Calculated properties

compound & space group & case & theory & result & measured \\
\hline
Ag2GeS3 & Cmc21 & Cd substituting for Ag, 8.33% Cd & HSE06 & calculated widest gap near the Fermi level 1.317 eV; calculated gap between filled and empty levels 0.000 eV & undoped Ag2GeS3 (Cmc21): band gap = 2.04 eV (powder, UV-vis diffuse reflectance) \\
PtNbSi & Pnma & Ag substitutional on Pt, 1 in every 8 substituted & TM & density of states within about 0.4 eV of the Fermi level 0.534 states/eV per atom & - \\